180° ferroelectric domain wall lying in the (11-20) plane of wurtzite Al0.500Mg0.250Zr0.250N, armchair-type inversion domain boundary, one disorder realization with 240 sites; r2SCAN+rVV10; single-domain lattice constant a 3.330 Å; lattice parameter c of a single domain 4.988 Å
layered hexagonal AlN (layers constrained to be planar) co-doped with 8.33% Ca on the cation sublattice and 8.33% O on the anion sublattice, zero stress, one Al44Ca4N44O4 special quasirandom structure (SQS); r2SCAN+rVV10 (remark: not checked against measurements); lattice constant a 3.330 Å; lattice parameter c 4.239 Å
O-deficient orthorhombic Pca2_1 HfO2 with uncompensated vacancies on 1.56% of the O sites, +2% biaxially strained (001) film, modeled with a cell of Hf32O63; r2SCAN+rVV10 (remark: not checked against measurements); lattice constant a 5.334 Å; lattice parameter b 5.117 Å; lattice parameter c 4.976 Å
AlN in the flat-layer P6_3/mmc-type hexagonal structure (planarity imposed), 8.33% of cation sites occupied by In, Al44In4N48 SQS supercell, one configuration, coherent with wurtzite (0001) at +3% biaxial strain; r2SCAN+rVV10 (remark: not checked against measurements); lattice constant a 3.232 Å; lattice parameter c 4.358 Å
In-doped wurtzite GaN with In on 8.33% of cation sites, (0001) epitaxial film, +2% biaxial strain, alloy modeled by one Ga44In4N48 SQS; PBEsol (remark: not checked against measurements); lattice constant a 3.276 Å; lattice parameter c 5.175 Å
polar o-HfO2 with 6.25% of the cations replaced by Al and 1.56% of the O sites left vacant as compensation, (111) epitaxial film, 0% biaxial strain, alloy modeled by one Hf30Al2O63 SQS; r2SCAN+rVV10 (remark: not checked against measurements); lattice constant a 5.227 Å; lattice parameter b 4.998 Å; lattice parameter c 5.023 Å
zinc blende AlN with Cr on 33.3% of the cation sites, stress-free, one quasi-random Al32Cr16N48 cell; PBEsol (remark: not checked against measurements; an electronic state is unsure); lattice constant a 4.387 Å
TiO2 in the rutile structure, (110) film strained 50% of the way to the lattice of RuO2, space group Cmm2, the ideal rutile cell's axes a ≤ b; LDA (remark: not checked against measurements); a 4.502 Å; b 4.502 Å; c 2.998 Å; unit-cell volume per formula unit (V/Z) 30.38 Å3; maximum deviation from 90° of the angles between lattice vectors 0.3 °
ZrO2 in the polar orthorhombic Pca2_1 structure doped with Sn at 3.12% of cation sites and containing uncompensated O vacancies at 3.12% of O sites, zero stress, one Zr31SnO62 special quasirandom structure (SQS); HSE06 (remark: not checked against measurements); lattice constant a 5.281 Å; lattice parameter b 5.053 Å; lattice parameter c 5.092 Å
polar orthorhombic (Pca21) HfO2 with Eu on 12.5% of the cation sites and compensating vacancies on 3.12% of the O sites, stress-free, one quasi-random Hf28Eu4O62 cell; r2SCAN (remark: not checked against measurements); lattice constant a 5.279 Å; lattice parameter b 5.080 Å; lattice parameter c 5.137 Å
MgAl2 (I4_1/amd, #141); RPBE; a 4.2156 Å; c 25.3531 Å
GaN in the flat-layer P6_3/mmc-type hexagonal structure (planarity imposed), 16.7% of cation sites occupied by B, zero stress, one Ga40B8N48 special quasirandom structure (SQS); LDA (remark: not checked against measurements); lattice constant a 3.104 Å; lattice parameter c 5.083 Å
wurtzite GaN with Hf on 12.5% of the cation sites and compensating vacancies on 4.17% of the cation sites, stress-free, one quasi-random Ga40Hf6N48 cell; LDA (remark: not checked against measurements); lattice constant a 3.211 Å; lattice parameter c 5.118 Å
cubic (zinc blende) Al0.67Sc0.33N with 18.8 cation% substitutional Mg and compensating N vacancies (6.25% of N sites), zero stress, one Al23Sc16Mg9N45 special quasirandom structure (SQS); r2SCAN+rVV10 (remark: not checked against measurements); lattice constant a 4.626 Å
Lu3Ru2Ge3 (Cmcm, #63), lattice constants ordered as a < b < c; r2SCAN; a 4.202 Å; b 10.576 Å; c 13.638 Å; vs observed: a = 4.205, b = 10.561, c = 13.639 Å (single crystal, single-crystal X-ray diffraction, on the paper's own axes)
O-deficient orthorhombic Pca2_1 Hf0.25Zr0.75O2 with uncompensated vacancies on 4.69% of the O sites, zero stress, one Zr24Hf8O61 special quasirandom structure (SQS); r2SCAN+rVV10 (remark: not checked against measurements); lattice constant a 5.258 Å; lattice parameter b 5.054 Å; lattice parameter c 5.043 Å
AlN in the flat-layer P6_3/mmc-type hexagonal structure (planarity imposed), 33.3% of cation sites occupied by Lu, Al32Lu16N48 SQS supercell, one configuration, coherent with wurtzite (0001) at -2% biaxial strain; r2SCAN+rVV10 (remark: not checked against measurements); lattice constant a 3.245 Å; lattice parameter c 4.893 Å
Hf0.5Zr0.5O2 in the polar orthorhombic Pca2_1 structure doped with Ge at 3.12% of cation sites and containing uncompensated O vacancies at 1.56% of O sites, zero stress, one Zr16Hf15GeO63 special quasirandom structure (SQS); HSE06 (remark: not checked against measurements); lattice constant a 5.265 Å; lattice parameter b 5.041 Å; lattice parameter c 5.086 Å
wurtzite-type AlN with lithium substituted on 8.33% and phosphorus on 8.33% of the cation sites, zero stress, one Al40Li4P4N48 special quasirandom structure (SQS); LDA (remark: not checked against measurements); lattice constant a 3.085 Å; lattice parameter c 4.917 Å
AlN in the flat-layer P6_3/mmc-type hexagonal structure (planarity imposed), 8.33% of cation sites occupied by Sc, Al44Sc4N48 SQS supercell, one configuration, coherent with wurtzite (0001) at +3% biaxial strain; r2SCAN (remark: not checked against measurements); lattice constant a 3.240 Å; lattice parameter c 4.286 Å
MgHg2 (I4/mmm, #139); r2SCAN; a 3.864 Å; c 8.736 Å; vs observed: a = 3.838, c = 8.799 Å (MoSi2 type)
polar o-Hf0.5Zr0.5O2 with 3.12% of the cations replaced by Sr and 1.56% of the O sites left vacant as compensation, (001) epitaxial film, -3% biaxial strain, alloy modeled by one Zr16Hf15SrO63 SQS; PBEsol (remark: not checked against measurements); lattice constant a 5.095 Å; lattice parameter b 4.889 Å; lattice parameter c 5.190 Å
Gd-doped wurtzite GaN with Gd on 8.33% of cation sites, zero stress, one Ga44Gd4N48 special quasirandom structure (SQS); HSE06 (remark: not checked against measurements); lattice constant a 3.244 Å; lattice parameter c 5.224 Å
Sc-doped wurtzite AlN with Sc on 41.7% of cation sites, filling adjacent (0001) planes one after another, Al28Sc20N48 supercell, cell shape and volume relaxed to zero stress; PBEsol; lattice constant a 3.273 Å; lattice parameter c 5.141 Å